Calculations on B1 magnesium selenide (-1% uniaxial strain along [111]) with r²SCAN (remark: without LO-TO splitting) yield a top zone-centre optical mode of 187 cm-1.

Calculations on Mg₃AlB₈ [P6/mmm] with MACE-MPA-0 (machine-learned potential) (remark: without LO-TO splitting) yield a top zone-centre optical mode of 715 cm-1.

With GGA-PBEsol, we obtain for Al2CO [R-3m] (remark: without LO-TO splitting) a top zone-centre optical mode of 761 cm-1.

Calculations on SiBr2Cl [C2/m] with BEEF-vdW (remark: without LO-TO splitting) yield a top zone-centre optical mode of 564 cm-1.

With r²SCAN, we obtain for TiNb2Mo3 [Cmm2] (+3.6% biaxial strain in the (100) plane) (remark: without LO-TO splitting) a top zone-centre optical mode of 223 cm-1.

With r²SCAN, we obtain for Cs₂CdZrO₄ [I-4] (remark: without LO-TO splitting) a top zone-centre optical mode of 744 cm-1.

Calculations on Co₂RhNi₃Mg₆ [Immm] with SevenNet-l3i5 (machine-learned potential) (remark: without LO-TO splitting) yield a top zone-centre optical mode of 314 cm-1.

With HSE, we obtain for MgHfRuPt [F-43m] (remark: without LO-TO splitting) a top zone-centre optical mode of 303 cm-1.

Calculations on PbSnO3 [R-3] (at 3 GPa) with r²SCAN (remark: without LO-TO splitting) yield a top zone-centre optical mode of 646 cm-1.

With GGA-PBEsol, we obtain for BaAu [R-3m] (on the lattice of BaIr) (remark: without LO-TO splitting) a top zone-centre optical mode of 144 cm-1.

Calculations on TiTaW₂ [Pmmm] with SevenNet-l3i5 (machine-learned potential) (remark: without LO-TO splitting) yield a top zone-centre optical mode of 230 cm-1.

With HSE, we obtain for MgCd₂Zn₂S₅ [Imm2] (remark: without LO-TO splitting) a top zone-centre optical mode of 388 cm-1.

Calculations on tetrachloromethane [I-42m] with vdW-DF-cx (remark: without LO-TO splitting) yield a top zone-centre optical mode of 691 cm-1.

With PET-MAD-S 1.6 (machine-learned potential), we obtain for Ca3Cu2 [P-3m1] (remark: without LO-TO splitting) a top zone-centre optical mode of 196 cm-1.

With SevenNet-l3i5 (machine-learned potential), we obtain for LaTiNi₂Zn [I-4m2] (remark: without LO-TO splitting) a top zone-centre optical mode of 211 cm-1.

Calculations on Ni2Cl5F3 [Cm] (on the lattice of Pd2Cl5F3) with r²SCAN (remark: without LO-TO splitting) yield a top zone-centre optical mode of 663 cm-1.

With vdW-DF-cx, we obtain for SnSe2 [R-3m] (at 3 GPa) (remark: without LO-TO splitting) a top zone-centre optical mode of 246 cm-1.

Calculations on zinc-blende AlP [F-43m] (+3.6% uniaxial strain along [111], other dimensions held) with GGA-PBEsol (remark: without LO-TO splitting) yield a top zone-centre optical mode of 419 cm-1. In experiments on unstrained AlP (F-43m), the zone-centre TO phonon is 13.2 THz.

With GGA-PBEsol, we obtain for Ti₂MoB₂ [P4/mbm] (remark: without LO-TO splitting) a top zone-centre optical mode of 698 cm-1.

With GGA-PBEsol, we obtain for Ca₆Se₃O₂ [C2/m] (+1% biaxial strain in the (001) plane) (remark: without LO-TO splitting) a top zone-centre optical mode of 296 cm-1.

With MACE-MPA-0 (machine-learned potential), we obtain for VFe₂Ni [R-3m] (on the lattice of MnFe2Ni) (remark: without LO-TO splitting) a top zone-centre optical mode of 298 cm-1.

Calculations on Co₈B₃C [P422] with SevenNet-l3i5 (machine-learned potential) (remark: without LO-TO splitting) yield a top zone-centre optical mode of 531 cm-1.

With rVV10, we obtain for TaNbCS₂ [C2/m] (remark: without LO-TO splitting) a top zone-centre optical mode of 586 cm-1.

Calculations on ScTe [P63/mmc] (at 4.5 GPa) with GGA-PBEsol (remark: without LO-TO splitting) yield a top zone-centre optical mode of 257 cm-1.

Calculations on FeNi₂Te₄ [C2/m] (at 7.5 GPa) with r²SCAN (remark: without LO-TO splitting) yield a top zone-centre optical mode of 240 cm-1.

With HSE, we obtain for SrCu₂Te₂ [P-3m1] (remark: without LO-TO splitting) a top zone-centre optical mode of 142 cm-1.

With r²SCAN, we obtain for Ba3Ca3Bi2SbH3 [R32] (at 4 GPa) (remark: without LO-TO splitting) a top zone-centre optical mode of 993 cm-1.

With GGA-PBEsol, we obtain for AgAlSe2 [P3m1] (-0.75% uniaxial strain along [1-100]) (remark: without LO-TO splitting) a top zone-centre optical mode of 363 cm-1.

Calculations on RaSr₂Se₃ [P-3m1] (+2% biaxial strain in the (11-20) plane) with r2SCAN+D3(BJ)-ATM (remark: without LO-TO splitting) yield a top zone-centre optical mode of 178 cm-1.

With r²SCAN, we obtain for Na2PdClBr3 [Amm2] (remark: without LO-TO splitting) a top zone-centre optical mode of 303 cm-1.

Calculations on K2AlInTe4 [I-42m] with SevenNet-0 (machine-learned potential) (remark: without LO-TO splitting) yield a top zone-centre optical mode of 269 cm-1.

Calculations on PbO2 [I4/m] (-1.5% uniaxial strain along [110]) with r²SCAN (remark: without LO-TO splitting) yield a top zone-centre optical mode of 630 cm-1. Experiment gives unstrained PbO2 (P42/mnm) a highest zone-centre phonon of 653 cm⁻¹ (Raman).